Simulation summary

* CsCl-type ZrRu, +1.2% biaxial strain parallel to (001): r2SCAN meta-GGA volume 17.6 A^3/atom; vs observed: unstrained ZrRu (Pm-3m): volume 17.21 Å³/atom (diffraction)
* Ge3Si in P-6m2, +2% uniaxial strain along [0001]: DFT-LDA volume 22.1 A^3/atom
* SnPb<sub>3</sub> in P3m1, under 1 GPa pressure: PET-OMat-S (machine-learned potential) volume 40.3 A^3/atom
* Mo6RuNi in Pm-3: PET-OMat-S (machine-learned potential) volume 15.0 A^3/atom
* KRbCd<sub>2</sub>O<sub>3</sub> in R-3m: r2SCAN meta-GGA volume 27.5 A^3/atom
* Co<sub>3</sub>Ni<sub>4</sub>Sn<sub>4</sub> in P3m1: DFT (PBEsol) volume 14.1 A^3/atom
* GeSi<sub>11</sub> in Pmm2, ε_[010] = +2%, uniaxial: MACE-MPA-0 (machine-learned potential) volume 20.9 A^3/atom
* FePtMn<sub>2</sub> in F-43m: SevenNet-0 (machine-learned potential) volume 13.6 A^3/atom
* RbSnBr<sub>3</sub> in Pm-3m, -0.5% biaxial strain parallel to (111): DFT (PBE) volume 40.5 A^3/atom
* In<sub>3</sub>AsSb<sub>2</sub> in Imm2: DFT (PBE) volume 34.4 A^3/atom
* CaFeNbO₆Sr in F4̄3m: DFT (PBE) (remark: not the ground state) volume 12.6 A^3/atom
* TaNb<sub>3</sub>As<sub>2</sub>P<sub>2</sub> in Cm, -1% biaxial strain parallel to (001): DFT (PBEsol) volume 16.1 A^3/atom